{"formula": "(110)-oriented RbKNaSb surface", "sg": "F-43m, cubic", "case": "5.8 Å film", "xc": "TASK", "computed smallest direct gap [eV]": 0.826}
{"formula": "AcOH", "sg": "R-3m", "case": "(10-10) surface, 3.6 Å film", "xc": "HISS", "computed smallest direct gap [eV]": 4.343}
{"formula": "NaGaO2", "case": "(010) film, about 7 Å thick, with Ag for the outermost Na", "xc": "HSE06", "computed smallest direct gap [eV]": 3.040}
{"formula": "(100)-oriented Li2ZrO3 surface", "sg": "Cmmm, orthorhombic", "case": "8.4 Å film", "xc": "HSEsol", "computed smallest direct gap [eV]": 5.628, "experimental value": "bulk Li2ZrO3 (C2/c): smallest direct gap 5.5 eV (powder, UV-vis diffuse reflectance)"}
{"formula": "ScPoBr", "sg": "Pmmn, orthorhombic", "case": "two-dimensional (2D) nanosheet, 2 layers", "xc": "HSEsol", "computed smallest direct gap [eV]": 1.036}
{"formula": "CaF2", "sg": "Fm-3m", "case": "(311) surface, 16.3 Å film", "xc": "HSE06", "computed smallest direct gap [eV]": 7.629, "experimental value": "bulk CaF2 (Fm-3m): smallest direct gap 12.1 eV (far-UV reflectance)"}
{"formula": "HgGa4P4Se", "sg": "R3m", "case": "(11-20) surface, 7.8 Å film", "xc": "HISS+SOC", "computed smallest direct gap [eV]": 2.675}
{"formula": "(010)-oriented RbSnCl3 surface", "sg": "Amm2, orthorhombic", "case": "15.2 Å film", "xc": "HISS", "remark": "doubtful: the cells may differ in a second way, such as a distortion that only some of them made, so their differences needn't come from the stated change", "computed smallest direct gap [eV]": 3.216}
{"formula": "(100)-oriented ordered Hg0.75Zn0.25Se surface", "sg": "I-42m, tetragonal", "case": "6.0 Å film", "xc": "HSE06", "computed smallest direct gap [eV]": 2.003}
{"formula": "(100)-oriented ordered GaP0.6Sb0.4 surface", "sg": "Imm2, orthorhombic", "case": "8.1 Å film", "xc": "HSE06", "computed smallest direct gap [eV]": 1.605}
{"formula": "CaTlI3", "sg": "P2_1/m, monoclinic", "case": "two-dimensional (2D) nanosheet, 1 layer", "xc": "HSE06", "computed smallest direct gap [eV]": 4.095, "hole mass (harmonic mean over directions) [m_e]": 0.763}
{"formula": "(100)-oriented ZnAlNO surface", "sg": "Pca2_1, orthorhombic", "case": "8.2 Å film", "xc": "HSE06", "computed smallest direct gap [eV]": 3.172}